| Formula | Symmetry | Case | Functional | Remark | Calculated band gap [eV] | measured |
|---|---|---|---|---|---|---|
| ZnWN2 | P63mc | - | r2SCAN | - | 0.00 | - |
| CsCl-type MgLi | - | - | r2SCAN | - | 0.00 | - |
| Zr2Sc2Co3Ga | P4mm | superlattice with 2/2 periodicity | PBEsol | - | 0.00 | - |
| Ga2SnBi2 | I4/mmm | - | PBEsol+D3 | - | 0.00 | - |
| BaIrS2 | Cmcm | - | HSE12+SOC | - | 0.00 | - |
| Ag2AlGaS4 | P2221 | superlattice with 2/2 periodicity | HSE06 | - | 2.69 | - |
| MgZnSn2Sb4 | I-4 | superlattice with 1/1 periodicity | r2SCAN | - | 0.38 | - |
| NbPt | Pmma | - | TM | - | 0.00 | NbPt (phase not stated): band gap = 0 eV (a metal, no gap) |
| GeSb2Se4 | - | freestanding sheet | rev-vdW-DF2 | doubtful: the gap is so narrow that the bands may be crossed or inverted | 0.06 | - |
| Hf2Sn | I4/mmm | - | HSE06 | - | 0.00 | - |
| chalcopyrite CuGaTe2 | I-42d | - | HSE06 | - | 1.32 | band gap = 1.24 eV (at about 300 K) |
| FePdNi4 | P-3m1 | superlattice with 1/1 periodicity | PBEsol | - | 0.00 | - |
| Hf2ZrGeN4O2 | P4mm | superlattice with 2/2 periodicity | HSE06 | - | 0.80 | - |
| zincblende scandium mononitride | - | - | LDA | - | 2.31 | ScN (rock salt, Fm-3m): band gap = 1.2 eV (ARPES) |
| YCu3As2 | P-3m1 | - | SCAN | - | 0.00 | - |
| Sn2Ge2SeSTe2 | Pm | superlattice with 1/1 periodicity | HSE06 | - | 0.58 | - |
| MoNi3Pd4 | P-4m2 | - | PBEsol | - | 0.00 | - |
| Nb6GeSb | P-4m2 | superlattice with 2/2 periodicity | vdW-DF-cx | - | 0.00 | - |
| MnCoPtAl | F-43m | - | PBEsol | - | 0.00 | - |
| Sc4Hf2TlIn | P4/mmm | superlattice with 3/3 periodicity | v2-sregTM | - | 0.00 | - |
| Ni2AsSe2 | - | freestanding sheet | LDA (VWN) | - | 0.00 | - |
| MgAl2Se2S2 | C2 | superlattice with 1/1 periodicity | PBEsol | - | 2.83 | - |
| ScTaIr2Sb2 | Pmn21 | - | r2SCAN | - | 0.88 | - |
| Ti3S | Cmcm | - | MS-B86bl | - | 0.00 | Ti3S (phase not stated): band gap = 0 eV (metallic, no gap) |